Computed values

Compound; Symmetry; Case; lab value; Theory; Remark; Result
Sr2Pt2Al3; C2/m; -; -; r2SCAN meta-GGA; -; "unit cell dimension a 11.47 Å; unit-cell edge length b 4.185 Å; unit cell dimension c 7.550 Å; density 6.898 g/cc; mean distance to the closest neighbouring atom 2.724 Å; cell angle beta (conventional cell) 120.9 °"
Pt2CuIn; I4/mmm; (100) surface plane, 8.1 Å film; -; HSE06 hybrid DFT; doubtful: it includes the strain energy of another functional's geometry; surface energy γ 1.6 J m⁻²
lanthanum cobalt oxide; Pnma; (100) surface plane, 5.3 Å film; -; MACE-MPA-0 (machine-learned potential); -; surface energy γ 0.8 J m⁻²
Ba2SrAu; P4/mmm; La substituting for Ba, 1 in 16; -; r2SCAN meta-GGA; -; ΔE_sub 0.2 eV
Bi3Sb2Te2; C2/m; -; -; r2SCAN meta-GGA; -; V/N 36 A^3/atom
SrTl3; Pm-3m; (111) surface plane, 11.3 Å film; -; HSE06 hybrid DFT; doubtful: the cells may differ in a second way, such as a distortion that only some of them made, so their differences needn't come from the stated change; mean density of states in a window of roughly ±0.2 eV centred on EF 0.693 states/eV per atom
Ba2SrAu3O6; C2/m; -; -; HSE06 hybrid DFT; -; V/N 22 A^3/atom
Au2CuZn4; R-3m; (0001) surface, 13.6 Å film; -; DFT (PBEsol); -; WF 4.2 eV
TaTcIrAl; F-43m; (110) surface, 8.7 Å film; -; r²SCAN+SOC; doubtful: it includes the strain energy of another functional's geometry; surface energy γ 2.9 J m⁻²
La3Pt2; R-3; neutral La vacancy (V(La)) (10-fold site), 30-atom cell; -; HSE06 hybrid DFT; doubtful: a label or description may not fit the structure that was computed; mean density of states in a window of roughly ±0.4 eV centred on EF 0.724 states/eV per atom
NiAl5; P-3m1; (11-20) surface plane, 8.4 Å film; -; DFT (PBEsol); -; surface energy γ 1.3 J m⁻²
A15 trichromium silicide; -; -; -; r²SCAN+rVV10; -; mean density of states in a window of roughly ±0.4 eV centred on EF 0.642 states/eV per atom
FeCoPd2Mn2Ni2; P2/m; -; -; HSE06 hybrid DFT; -; theoretical band gap Eg 0.0 eV
NiAgCu2In8; C222; Li substituting for Cu (next to 8 In and 2 Ni), 1 in 6; -; r2SCAN meta-GGA; -; "unit cell dimension a 5.387 Å; unit-cell edge length b 9.399 Å; unit cell dimension c 9.492 Å; ⟨dNN⟩ (dopant site, 10-fold coordination) 2.791 Å; volume change per atom 0.643 %"
TaMo2Se3S3; Cm; -; -; vdW-DF2; -; mean density of states in a window of roughly ±0.4 eV centred on EF 0.358 states/eV per atom
Ba3MgY3Se8; R-3m; Te incorporated on the Se sublattice (Te(Se)) (6-fold site), 1 in 16; -; HSE12s; -; mean density of states in a window of roughly ±0.4 eV centred on EF 0.202 states/eV per atom
Na2SrCoO4; I-4; (100) surface plane, 14.2 Å film; -; HISS; -; total magnetic moment per atom 0.4 μB per atom
ZrPd2Cu; I4/mmm; (100) surface plane, 7.9 Å film; -; EAM (force field); -; surface energy γ 1.8 J m⁻²
Ta3NbNi2Si4; Cm; -; -; r²SCAN+rVV10; -; "mean density of states in a window of roughly ±0.4 eV centred on EF 0.273 states/eV per atom; excess enthalpy over a mechanical mixture of Immm Nb2NiSi2 and Immm Ta2NiSi2 -0.963 meV/atom"
hexagonal lanthanum(III) bromide; P6_3/m; (0001) surface plane, 6.7 Å film; bulk LaBr3 (P63/m): band gap = 5.9 eV; HSE06 hybrid DFT; -; theoretical Eg^dir 4.468 eV
ordered Ba4AgAs0.5P0.5; C2/m; -; -; AM05; doubtful: it includes the strain energy of another functional's geometry; excess enthalpy over a mechanical mixture of P2/m Ba4AgP and P2/m Ba4AgAs 0.226 meV/atom
Sr4RuFeO8; Cmmm; neutral O vacancy (next to 1 Fe), 28-atom cell; -; AM05+U; -; "mean density of states in a window of roughly ±0.4 eV centred on EF 0.264 states/eV per atom; spin polarization P close to the Fermi level -78.09 %; net μ_spin per cell 14 μ_B; maximum site-projected spin moment 4.172 μ_B"
AgInBi; Immm; (001) surface plane, 11.7 Å film; -; DFT (PBEsol); -; WF 4.3 eV
Fe3CoNi; -; (11-20) film, about 7 Å thick, with Ru for the outermost Fe; -; HSE06 hybrid DFT; doubtful; WF 4.4 eV
K2Mo3As3; P-6m2; W substituting for Mo (site 2 of 2), 1 in 12; -; PET-OMat-S (machine-learned potential); -; ΔE_sub 0.3 eV
CdGa4Sb4Se; Cm; Sn incorporated on the Sb sublattice (Sn(Sb)) (site 2 of 4), 1 in 12; -; GAM; -; theoretical ε(lowest unoccupied) − ε(highest occupied) 0.000 eV
Pt2Al; Pnma; -; -; optB86b-vdW; -; mean density of states in a window of roughly ±0.4 eV centred on EF 0.363 states/eV per atom
Mg2Ag3In; P-3m1; (10-10) surface plane, 16.2 Å film; -; vdW-DF-cx; -; WF 3.5 eV
TaNi2Al; -; (110)-cut slab, about 13 Å thick, with Fe for the outermost Ni; -; DFT (PBEsol); -; WF 4.5 eV
Ba2Ir2SnSi; P4mm; neutral Ir vacancy, 24-atom cell; -; r2SCAN meta-GGA; -; mean density of states in a window of roughly ±0.4 eV centred on EF 0.562 states/eV per atom
Ag3BiTe4; Pmn21; -; -; DFT (PBEsol); -; mean density of states in a window of roughly ±0.4 eV centred on EF 0.593 states/eV per atom
Sc6AlSn; P4/mmm; Sb incorporated on the Sn sublattice (Sb(Sn)), 1 in 4; -; PET-OMAD-S (machine-learned potential); -; ΔE_sub -0.2 eV